First-principles data

base-centered orthorhombic (BCO) nitinol; r2SCAN meta-GGA; elastic shear modulus: 45 GPa; tensile modulus: 123 GPa; vs observed: TiNi (phase not stated): shear modulus = 27 GPa (parent (austenite) phase); TiNi (phase not stated): Young's modulus = 82 GPa
yttrium gallium germanide Y2Ga3Ge in Pmm2, #25; r2SCAN+rVV10; elongation of the equilibrium morphology: 1; Wulff shape flatness: 1.037; area-weighted mean surface energy from the Wulff construction: 1.16 J m⁻²; energy of formation of a 5 nm nanocrystal: -0.587 eV/atom; sphericity of the equilibrium crystal shape: 0.92
yttrium bismuth oxide Y3BiO6 in R-3, #148, Ta_Y defect; r2SCAN, against HSE06's band edges; donor transition level below the conduction band minimum: 1.42 eV; acceptor level above the VBM: 2.42 eV; distance of the deepest charge transition level from the closer band edge: 1.42 eV
β-As2Te3 in R-3m, interstitial N; a hydrogen-like model (on r2SCAN+rVV10's band mass) (remark: a hydrogen-like estimate); acceptor level above the VBM: 0.00 eV; distance of the deepest charge transition level from the closer band edge: 0.00 eV
As4 O9 Sm2 in P-1, #2, Si_As defect; the study of a defect in HSE06 (with r2SCAN's lattice and size correction) (remark: 4f levels left out); donor level below the CBM (HSE06): 1.23 eV; defect acceptor ionization energy EA − EV calculated with HSE06: 3.26 eV; HSE06 energy separation between the deepest defect level and the nearest band edge: 1.23 eV
manganese cobalt germanide Mn3Co4Ge in I4/mmm, #139; r2SCAN meta-GGA; elongation of the equilibrium morphology: 1; Wulff shape flatness: 1.034; Wulff area fraction of the main facet family: 20 %; area-weighted mean surface energy from the Wulff construction: 2.21 J m⁻²; energy of formation of a 5 nm nanocrystal: 0.003 eV/atom; sphericity of the equilibrium crystal shape: 0.96
wolframite-type nickel molybdate, (010)-oriented surface, on: cation; r2SCAN+U; adsorption energy E_ads of H2O on a surface metal or metalloid cation: -0.97 eV; adsorption energy E_ads of NH3 on a surface metal or metalloid cation: -1.21 eV; E_ads(H2O) − E_ads(NH3) on a metal or metalloid ion: 0.24 eV
wilkmanite (trinickel tetraselenide); r2SCAN+rVV10; computed bandgap: 0.00 eV; vs observed: band gap = 0 eV (metallic, no gap)
intermetallic UNi8 in I4/mmm, #139, (301)-oriented surface, nonmagnetic calculation; r2SCAN meta-GGA; E_surf: 1.92 J m⁻²
c-indium oxide, Sn_In defect; the study of a defect (r2SCAN, against HSE06's band edges); defect formation energy (DFE) with EF at the center of the band gap, under defect-favoring growth conditions: -1.75 eV
intermetallic SmMgPt in P-62m, #189; r2SCAN meta-GGA; ρ_calc: 9.32 g/cc; formation energy ΔEcp relative to the most competing phases: -49 meV per atom; total DOS at the Fermi energy: 0.81 per eV per atom
Ga4 S1 Se3 in P63mc, #186; HSE06+D3; computed bandgap: 1.77 eV
anti-bixbyite cadmium nitride, nonmagnetic calculation; r2SCAN meta-GGA; mean atomic volume: 15.9 A^3/atom
calcium copper antimonide CaCuSb in P63/mmc, #194; r2SCAN meta-GGA; incompressibility: 58 GPa
lanthanum ruthenium boride LaRu3B2 in P6/mmm, #191; DFT-LDA; mean atomic volume: 13.0 A^3/atom; vs observed: volume = 13.63 Å³/atom (diffraction)
LuPd2Cu in Pnma; r2SCAN meta-GGA; elastic shear modulus: 32 GPa; tensile modulus: 90 GPa
As1 O15 Zn16 in Cm, #8; B3LYP; maximum magnetic moment on an individual atom: 0.26 μB; saturation magnetization: 0.00 T; energy of the lowest non-ferromagnetic order relative to the ferromagnetic state: -2 meV per magnetic atom
magnesium zinc sulfide Mg3ZnS4 in P-43m, #215; HSE06 hybrid DFT; computed direct band gap: 4.10 eV
Fe1 In1 O24 P6 Ti2 Zn2 in R3, #146; r2SCAN+U; mean atomic volume: 12.3 A^3/atom
magnesium iridium boride MgIrB in Pnma, #62; r2SCAN+rVV10; enthalpy of formation: -0.38 eV/atom
Zr4AlN2 in Cmcm; DFT (PBEsol); ρ_calc: 6.43 g/cc; formation energy ΔEcp relative to the most competing phases: 44 meV per atom; total DOS at the Fermi energy: 0.38 per eV per atom
CdBe4Te5 in I-4; r2SCAN meta-GGA; ρ_calc: 5.27 g/cc; formation energy ΔEcp relative to the most competing phases: 26 meV per atom; energy of cohesion: 3.22 eV/atom
palladium telluride Pd6Te in R-3m, #166, (11-20)-oriented surface; r2SCAN meta-GGA; E_surf: 1.17 J m⁻²
tantalum zinc boride Ta4ZnB in P4/nbm, #125, (332)-oriented surface; r2SCAN meta-GGA; E_surf: 2.91 J m⁻²
Ge3 Mg2 O8 in P4332, #212; HSE06 hybrid DFT; computed direct band gap: 5.40 eV; computed energy gap including spin-orbit interaction: 5.36 eV
tin sesquioxide in R-3, #148; HSE06 hybrid DFT; enthalpy of formation: -1.47 eV/atom
rubidium copper palladium sulfide RbCuPdS5 in P21/m, #11; DD-r2SCANH with spin-orbit coupling; computed bandgap: 2.07 eV
manganese iron silicide MnFe4Si3 in Amm2, #38, C_i defect; r2SCAN meta-GGA; E_bind (single C interstitial): -0.61 eV; change in cell volume induced by one extra carbon atom: -5.7 Å³; ΔM_tot of the cell on adding one C atom: -6.2 μB
magnesium zinc tin oxide Mg15ZnSn16O48 in R3, #146; r2SCANh; computed bandgap: 4.29 eV
manganese palladium silicide MnPd72Si23 in P1, #1; r2SCAN meta-GGA; ρ_calc: 9.96 g/cc; formation energy ΔEcp relative to the most competing phases: 9 meV per atom; energy of cohesion: 4.82 eV/atom; total DOS at the Fermi energy: 0.22 per eV per atom
lanthanum tantalum oxide La6TaO12 in R-3, #148; r2SCAN+rVV10; enthalpy of formation: -3.57 eV/atom
Zr2TaGe2 in P4/mbm, (211) surface; r2SCAN meta-GGA; E_surf: 1.95 J m⁻²